crystal, space group, system, method, remark, result, experimental value
tetragonal Bi2O2Se, I4/mmm, +0.75% shear deformation between [001] and [100], LAK, doubtful, reciprocal of the direction-averaged inverse hole effective mass 0.577 m0, "unstrained Bi2O2Se (I4/mmm): hole mass 0.3 m_e (single crystal, transverse, ARPES)"
cubic BrTl, Pm-3m, -, MS0, -, reciprocal of the direction-averaged inverse hole effective mass 0.429 m0, "hole mass 0.7 m_e (cubic, polaron)"
trigonal Cs6OSe2, P-3m1, -, PBEsol, doubtful, reciprocal of the direction-averaged inverse hole effective mass 1.330 m0, -
C34H44, P-1, -, r2SCAN+rVV10, doubtful: the cell isn't fully relaxed, reciprocal of the direction-averaged inverse hole effective mass 6.880 m0, -
tetragonal AgBiNa2S4, I-4, -, PBEsol, doubtful: it relaxed to a cell whose proportions differ from the given one's by over 8%, reciprocal of the direction-averaged inverse hole effective mass 0.350 m0, -
triclinic C12H36Cl12O6S6Tc3, P-1, external pressure of 3 GPa, rVV10, doubtful, reciprocal of the direction-averaged inverse hole effective mass 4.862 m0, -
orthorhombic Li2O7Si3, Pbcm, "uniaxially strained by +1.6% along [100], zero transverse strain", r2SCAN+rVV10, doubtful, reciprocal of the direction-averaged inverse hole effective mass 4.550 m0, -
orthorhombic CTe2, Pbcn, -, LDA, doubtful, reciprocal of the direction-averaged inverse hole effective mass 0.516 m0, -
cubic Br6Cs2Th, Fm-3m, -, HSE06, doubtful, reciprocal of the direction-averaged inverse hole effective mass 1.737 m0, -
rhombohedral F3H3Mo, R3m, -, LDA, -, reciprocal of the direction-averaged inverse hole effective mass 1.458 m0, -
PPbF7, P-1, -, HSE06, doubtful, reciprocal of the direction-averaged inverse hole effective mass 3.649 m0, -
KPH, P1, +3% uniaxial strain along [100], TASK, doubtful, reciprocal of the direction-averaged inverse hole effective mass 2.403 m0, -
monoclinic O3Y2, -, -, LDA, -, reciprocal of the direction-averaged inverse hole effective mass 1.272 m0, -
tetragonal Cl5Cs2In, P4/mmm, "ε_[100] = +1%, uniaxial", r2SCAN, doubtful, reciprocal of the direction-averaged inverse hole effective mass 1.818 m0, -
tetragonal Cd2HgMgS4, I-42m, "ε_[100] = -0.8%, uniaxial", LDA, -, reciprocal of the direction-averaged inverse hole effective mass 0.339 m0; strain energy per atom 0.133 meV atom⁻¹; applied uniaxial stress (σ > 0 for tension) -0.222 GPa, -
Zn5In2S8, I-4m2, "+1.6% uniaxial strain along [110], other dimensions held", r2SCAN, -, reciprocal of the direction-averaged inverse hole effective mass 0.574 m0, -
trigonal Cd2HgMg3Se6, P3m1, -, GLLB-SC, -, reciprocal of the direction-averaged inverse hole effective mass 0.396 m0, -
monoclinic ordered Ga0.5Al0.5P, C2/m, -, PBEsol, -, reciprocal of the direction-averaged inverse hole effective mass 0.309 m0; G_H 47.19 GPa; Young's modulus (Voigt–Reuss–Hill average) 117.8 GPa; Poisson's ratio ν_H in the Hill approximation 0.248; H_V (empirical estimate) 7.126 GPa, -
orthorhombic Ca3F2Sn, Cmcm, external pressure of 2 GPa, HSE06, doubtful, reciprocal of the direction-averaged inverse hole effective mass 0.570 m0, -
trigonal HfO8Sb2Sr, P-3, constrained to the SrHfP2O8 lattice, MGGAC, doubtful, reciprocal of the direction-averaged inverse hole effective mass 2.150 m0, -
rhombohedral Be2Mg3Se2Te3, R3m, -2% (0001) biaxial strain, r2SCAN, -, reciprocal of the direction-averaged inverse hole effective mass 0.478 m0; strain energy per atom 6.201 meV atom⁻¹; mean biaxial stress (tension positive) -1.924 GPa, -
Mg3Zn3S4Se2, P3m1, -1% uniaxial strain along [1-100], PBEsol, -, reciprocal of the direction-averaged inverse hole effective mass 0.444 m0; strain energy per atom 0.487 meV atom⁻¹; applied uniaxial stress (σ > 0 for tension) -0.632 GPa, -
CdS, R3m, +1.5% uniaxial strain along [1-100], PBEsol, -, reciprocal of the direction-averaged inverse hole effective mass 0.319 m0; strain energy per atom 0.755 meV atom⁻¹; applied uniaxial stress (σ > 0 for tension) 0.759 GPa, unstrained CdS (P63mc): hole mass 0.8 m_e (300 K)
rhombohedral BeCd6Se7, R3, -, PBEsol, -, reciprocal of the direction-averaged inverse hole effective mass 0.197 m0; G_H 18.68 GPa; Young's modulus (Voigt–Reuss–Hill average) 50.39 GPa; elastic constant C11 84.87 GPa; elastic constant C12 42.62 GPa, -